Calculated properties

According to rMS-RPBEl, B2 PdAl [Pm-3m] (-0.5% uniaxial strain along [111]) has a V/N of 14.3 Å3/atom.

At the rev-vdW-DF2 level, Zr$_{2}$TiS$_{4}$Se$_{2}$ [P3m1] shows a V/N of 22.1 Å3/atom.

According to PET-OMAD-S (machine-learned potential), orthorhombic perovskite BiInO$_{3}$ [Pna2$_{1}$] (+0.8% uniaxial strain along [010]) has a V/N of 14.0 Å3/atom. Measurements on unstrained BiInO3 (Pna21) find a volume of 13.99 Å³/atom (diffraction).

At the r²SCAN level, Zr$_{4}$HfSiN$_{2}$ [P$\bar{6}$m2] (-1.2% biaxial strain in the (0001) plane) shows a V/N of 16.4 Å3/atom.

At the LDA level, InBN$_{2}$ [P$\bar{6}$m2] shows a V/N of 14.2 Å3/atom.

According to PET-OMat-S (machine-learned potential), Li$_{2}$MgNi$_{3}$H$_{9}$ [P$\bar{3}$m1] (-3% biaxial strain in the (0001) plane) has a V/N of 6.8 Å3/atom.

According to optPBE-vdW, In2Ga3As3Sb2 [R3m] has a V/N of 29.0 Å3/atom.

According to PBEsol, PbN3I [P21/m, #11] has a V/N of 19.8 Å3/atom.

According to optB86b-vdW, PbMgS$_{2}$ [P3m1] (at 4 GPa) has a V/N of 25.8 Å3/atom.

According to PET-MAD-S 1.6 (machine-learned potential), ZnGa$_{2}$S$_{2}$TeSe [P1] (+1.6% uniaxial strain along [001]) has a V/N of 24.4 Å3/atom.

According to HSE06, Ta$_{2}$Ni$_{2}$GeSi [Pmc2$_{1}$] has a V/N of 13.6 Å3/atom.

At the HSE06+D3 level, IAtCl$_{2}$ [P$\bar{1}$] shows a V/N of 39.0 Å3/atom.

At the PBEsol level, Hf3TaSiGe [Ama2] shows a V/N of 17.8 Å3/atom.

At the r²SCAN level, Ag$_{5}$Mg$_{3}$ [C2/m] shows a V/N of 17.8 Å3/atom.

According to PBEsol, InPd$_{6}$Te [P4/mmm] (+1% uniaxial strain along [110]) has a V/N of 16.0 Å3/atom.

According to PET-OMAD-S (machine-learned potential), TiSi [P4/mmm] has a V/N of 14.0 Å3/atom.

According to SOGGA, RuNi4Al5 [P3m1] (at 2 GPa) has a V/N of 12.6 Å3/atom.

At the r²SCAN level, Pd$_{2}$PtSn$_{4}$ [C2/m] shows a V/N of 21.3 Å3/atom.

According to r²SCAN, NbIr [P4/mmm] (-2% uniaxial strain along [001]) has a V/N of 15.8 Å3/atom. Experiment gives unstrained NbIr (P4/mmm) a volume of 15.65 Å³/atom (diffraction).

According to vdW-DF-cx, TlNa2Bi [Pmmn] has a V/N of 28.5 Å3/atom.

At the EAM (force field) level, CoPdNi$_{3}$ [Imm2] shows a V/N of 11.9 Å3/atom.

According to HSE06, NaAg$_{3}$HfS$_{4}$ [P$\bar{4}$3m] has a V/N of 25.7 Å3/atom.

At the PET-OMat-S (machine-learned potential) level, anti-ThCr2Si2-type Dy$_{2}$BiO$_{2}$ (at 5 GPa) shows a V/N of 19.2 Å3/atom.

According to MACE-MPA-0 (machine-learned potential), MoMnRuZn [F$\bar{4}$3m] has a V/N of 14.0 Å3/atom.